{"formula": "TaAu5", "sg": "Cmmm", "xc": "HSE06", "volume [Å³/atom]": 17.5}
{"formula": "trigonal SrRu2O6", "sg": "P-31m", "xc": "rev-vdW-DF2", "volume [Å³/atom]": 13.6}
{"formula": "monoclinic La2GaSbTe6", "sg": "Cm", "xc": "rVV10", "volume [Å³/atom]": 37.3}
{"formula": "Al3PBi2", "sg": "P3m1", "xc": "r²SCAN", "volume [Å³/atom]": 27.9}
{"formula": "rhombohedral Ga5Al2SbAs6", "sg": "R3m", "case": "under uniaxial strain of +2% in the [11-20] direction", "xc": "GFN1-xTB (tight binding)", "volume [Å³/atom]": 24.2}
{"formula": "InGa3P2Sb2", "sg": "Pm", "case": "-3% uniaxial strain along [100]", "xc": "HSE06", "volume [Å³/atom]": 25.2}
{"formula": "2H-silicon carbide", "case": "under uniaxial strain of +1.2% in the [1-100] direction", "xc": "PBEsol", "volume [Å³/atom]": 10.4, "expt.": "unstrained SiC (P63mc): volume = 10.34 Å³/atom (diffraction)"}
{"formula": "rhombohedral Si2GeSn", "sg": "R3m", "case": "at a pressure of 2 GPa", "xc": "PET-OMAD-S (machine-learned potential)", "volume [Å³/atom]": 23.2}
{"formula": "HfTiSi2O8", "sg": "C222", "xc": "PET-MAD-S 1.6+D3(BJ) (machine-learned potential)", "volume [Å³/atom]": 10.6}
{"formula": "CsNa2I3", "sg": "P-3m1", "xc": "rSCAN", "volume [Å³/atom]": 40.7}
{"formula": "tetragonal AuCuIn4", "sg": "P4/mmm", "case": "biaxially strained by -0.5% in the (110) plane", "xc": "r²SCAN", "volume [Å³/atom]": 22.2}
{"formula": "triclinic BeZnIBr3", "sg": "P1", "xc": "HSE06+D3", "volume [Å³/atom]": 33.0}
{"formula": "SnGe2Pb2", "sg": "Imm2", "xc": "r²SCAN", "volume [Å³/atom]": 32.5}
{"formula": "Cu2HgO4", "sg": "I41/amd", "xc": "PET-OMat-S (machine-learned potential)", "volume [Å³/atom]": 13.3}
{"formula": "monoclinic AgCdAlTe3", "sg": "Cm", "xc": "r²SCAN", "volume [Å³/atom]": 32.3}
{"formula": "pyroxene-type BiGaO3", "case": "biaxially strained by +1.5% in the (010) plane", "xc": "PBEsol", "volume [Å³/atom]": 14.1}
{"formula": "rhombohedral BaCuAs2", "sg": "R-3m", "xc": "optB88-vdW", "volume [Å³/atom]": 24.2}
{"formula": "rhombohedral K2LiP", "sg": "R3m", "xc": "PBEsol", "remark": "doubtful: two programs disagree under PBEsol", "volume [Å³/atom]": 28.1}
{"formula": "trigonal GeSi10C", "sg": "P3m1", "case": "biaxially strained by -3% in the (0001) plane", "xc": "AM05", "volume [Å³/atom]": 17.8}
{"formula": "Nb3CuAu2Zn6", "sg": "Cmmm", "xc": "optB88-vdW", "volume [Å³/atom]": 15.4}
{"formula": "rhombohedral Mg3MoO6", "sg": "R3", "xc": "r²SCAN", "volume [Å³/atom]": 10.5}
{"formula": "orthorhombic Ba4BiAsO8", "sg": "Cmmm", "case": "under uniaxial strain of +0.75% in the [100] direction", "xc": "MACE-MPA-0 (machine-learned potential)", "volume [Å³/atom]": 17.5}
{"formula": "orthorhombic AlSc2In", "sg": "Cmcm", "xc": "PBEsol", "volume [Å³/atom]": 20.2}
{"formula": "trigonal Mg5ZnTe6", "sg": "P-31m", "case": "under uniaxial strain of -2% in the [0001] direction", "xc": "HISS+SOC", "volume [Å³/atom]": 25.4}